- Ge5Te6 (110) (C2/m, no. 12), 5.8-Å-thick slab: LDA (remark: doubtful: the cells may differ in a second way, such as a distortion that only some of them made, so their differences needn't come from the stated change) calculated band-gap energy 0.00 eV
- Au3GeSb (P-1, no. 2): HSEsol calculated band-gap energy 0.00 eV
- Bi3Ti4Sb (R3, no. 146): PBEsol calculated band-gap energy 0.00 eV
- Al2Mo3Ti3 (R32, no. 155): HSE06 calculated band-gap energy 0.00 eV
- Al2RhNb (110) (P4/mmm, no. 123), 6.2-Å-thick slab: r2SCAN+D3(BJ)-ATM calculated band-gap energy 0.00 eV
- BaNi2Ge (P63/mmc), (10-10) surface, 3.6 Å film: HSE06 calculated band-gap energy 0.00 eV
- 3R-TaS2: r2SCAN+D3(BJ) calculated band-gap energy 0.00 eV
- SiN (Pnnm, no. 58): LDA calculated band-gap energy 1.58 eV
- Bi3PS3 (010) (P2_1/m, no. 11), 4.1-Å-thick slab: LDA calculated band-gap energy 0.88 eV
- In3PAs2 (10-10) (P-3m1, no. 164), 6.8-Å-thick slab: PBEsol calculated band-gap energy 0.00 eV; vs experiment: bulk In3PAs2 (alloy, F-43m): band gap 0.7 eV (0 K, transmission edge and photoluminescence)
- ordered Mo0.25W0.75O3 (Cm, no. 8): vdW-DF-C09 calculated band-gap energy 1.18 eV
- AlGa2MgCa (I-4m2, no. 119): HSE06 calculated band-gap energy 0.00 eV
- KGeTe3 (001) (P-1, no. 2), 19.6-Å-thick slab: HSE06 calculated band-gap energy 0.31 eV
- Ga2ZnBa8 (110) (C2/m, no. 12), 16.4-Å-thick slab: HSEsol calculated band-gap energy 0.00 eV
- InAl2P2As (I-4m2): HISS calculated band-gap energy 2.46 eV
- HfV3C4 (R-3m): HSE06 calculated band-gap energy 0.00 eV
- PtEuGe (001) (P2_13, no. 198), 12.9-Å-thick slab: HISS calculated band-gap energy 0.00 eV; vs experiment: bulk PtEuGe (P213): band gap 0 eV (metallic, no gap)
- ScIrGa (P-62m), (10-10) surface, 6.1 Å film: r2SCAN calculated band-gap energy 0.00 eV
- Heusler InPd2Sc (110) (Fm-3m, no. 225), 4.6-Å-thick slab: HISS calculated band-gap energy 0.00 eV
- Hf2Cr2C3 (001) (C2/m, no. 12), 4.8-Å-thick slab: HSE06 calculated band-gap energy 0.00 eV
- Au3Ni4 (101) (I4/mmm, no. 139), 8.2-Å-thick slab: PBEsol calculated band-gap energy 0.00 eV
- Ni3Nb2Si Laves phase (10-10), 12.5-Å-thick slab: HSE06 calculated band-gap energy 0.00 eV
- B4PAsBi2 (R3m, no. 160): revTPSS (remark: doubtful: the gap is so narrow that the bands may be crossed or inverted) calculated band-gap energy 0.03 eV
- GaIrYLa, film, in (010) orientation,, thickness: approx. 10 Å, indexing: ordered cell: PBEsol calculated band-gap energy 0.00 eV
- ZnTa5 (P2/m, no. 10): PBEsol calculated band-gap energy 0.00 eV
- ordered Ba0.5Sr1.5InGaO5 (P1, no. 1): HSE06 calculated band-gap energy 3.07 eV
- ordered Hf2CSi0.5Ge0.5 (P-6m2, no. 187): HSE03 calculated band-gap energy 0.00 eV
- WCr5 (C2/m), (100) surface, 8.6 Å film: r2SCAN calculated band-gap energy 0.00 eV
- PbTl2HgBr4 (C2/m, no. 12): HSE06 calculated band-gap energy 2.42 eV
- SrPb2O2Cl2 (C2/m): HISS calculated band-gap energy 3.76 eV
- Ni6PdCo3 (010) (P2_1/m, no. 11), 7.0-Å-thick slab: HISS calculated band-gap energy 0.00 eV
- CdAt2 (P-3m1), sheet, 2 layers: HLE16 calculated band-gap energy 2.66 eV